Calculated properties

cubic MoPtSi [F4̄3m]; PET-OMat-S (machine-learned potential); volume per atom 17.4 Å³ per atom
wurtzite GaN; DFT-PBE; volume per atom 11.8 Å³ per atom [experimental value: volume = 11.52 Å³/atom (diffraction)]